[r2SCAN] Sr2FeNbO6 (P4/mmm), +4.5% biaxial strain in the (110) plane, other dimensions held: electronic DOS in a window of about ±0.2 eV centered on the Fermi energy = 0.147 states/eV per atom, spin polarization near the Fermi level = -65.91 %, maximum spin magnetic moment on a single atom = 4.022 μ_B, strain energy per atom = 52.64 meV atom⁻¹, ⟨σ_∥⟩ (tension positive) = 13.51 GPa
[PBEsol] AuScSe2 (P3m1) (remark: without LO-TO splitting): ω_max(Γ) = 274 1/cm
[rev-vdW-DF2] ZnPb2WO5 (P3m1): average volume per atom = 15.3 Å^3/atom
[PET-OMat-S (machine-learned potential)] RuIrNi2Si8 (P4/mmm): G_H = 44.67 GPa, VRH Young's modulus = 122.2 GPa, elastic tensor component C11 = 188.8 GPa, elastic tensor component C12 = 129.5 GPa, elastic tensor component C13 = 134.1 GPa, elastic tensor component C33 = 209.0 GPa
[LAK] MoAg (Cmmm), -1% uniaxial strain along [001] (remark: doubtful): average Fermi velocity = 5.268 10⁵ m/s
[PBEsol] TaVO5 (P2_1/m), at 4.5 GPa: average volume per atom = 12.5 Å^3/atom [experiment: TaVO5 (Pnma) at ambient pressure: volume 16.19 Å³/atom (diffraction)]
[PBEsol] FeNiAgPb (P4mm): electronic DOS in a window of about ±0.2 eV centered on the Fermi energy = 1.033 states/eV per atom, average Fermi velocity = 2.735 10⁵ m/s, spin polarization near the Fermi level = -62.27 %, maximum spin magnetic moment on a single atom = 2.772 μ_B
[PBEsol] Fe7Co4Ni3 (Pm): average volume per atom = 10.8 Å^3/atom
[r2SCAN] PbGeO2, 2D sheet: hole effective mass (harmonic mean over directions) = 1.832 m0
[MACE-MPA-0 (machine-learned potential)] RbGaSiO4 (P6_3): bulk modulus = 61 GPa
[EAM (force field)] hcp Al (P6_3/mmc), +0.5% biaxial strain in the (0001) plane: average volume per atom = 17.2 Å^3/atom [experiment: unstrained Al (Fm-3m): volume 16.60 Å³/atom (diffraction)]
[rev-vdW-DF2] Ba2AuGaH8 (P4mm): electronic DOS in a window of about ±0.4 eV centered on the Fermi energy = 0.102 states/eV per atom
[PBEsol] MoMnO4 (Cmmm): average volume per atom = 10.0 Å^3/atom [experiment: MoMnO4 (C2/m): volume 14.23 Å³/atom (diffraction)]
[rigid-ion Morse (force field)] SnGeSi2O8 (Pmmm), +1.5% shear strain between [100] and [001]: strain energy per atom = 0.646 meV atom⁻¹, τ = 1.452 GPa
[WC] Ruddlesden-Popper Ba2PbO4 (I4/mmm), +5.4% shear strain between [001] and [110]: calculated smallest direct gap = 1.540 eV
[PBE] Pb2HfTiO6 (P4/mmm), at 5 GPa: calculated smallest direct gap = 1.697 eV
[PBEsol] Sb3Fe2AlO9 (Cmmm): electronic DOS in a window of about ±0.4 eV centered on the Fermi energy = 0.374 states/eV per atom, spin polarization near the Fermi level = -44.68 %, maximum spin magnetic moment on a single atom = 2.373 μ_B
[SevenNet-0+D3(BJ) (machine-learned potential)] PbHfSi2O8 (Imm2) (remark: without LO-TO splitting): ω_max(Γ) = 883 1/cm
[PET-OMAD-S+D3(BJ) (machine-learned potential)] InGaAl2N4 (Cm): average volume per atom = 11.7 Å^3/atom
[GFN1-xTB (tight binding)] VW3S2Se6 (Pm): bulk modulus = 51 GPa
[LDA] InGaTe2, sheet (remark: doubtful): conduction band minimum below the vacuum level = 4.12 eV
[LDA] AlF3 (Pm-3m): formation enthalpy = -3.77 eV atom⁻¹ [experiment: AlF3 (R-3c): formation enthalpy -1510.4 kJ/mol (single crystal, 298.15 K, fluorine combustion calorimetry)]
[GW (G0W0 from LDA)] wurtzite AlN (P63mc): calculated energy band gap = 5.69 eV [experiment: band gap 6.2 eV (wurtzite, 300 K, direct)]
[r2SCAN] Ag2PbGeTe4 (Ama2), -2.4% biaxial strain in the (001) plane, other dimensions held: average electron effective mass = 0.57 m0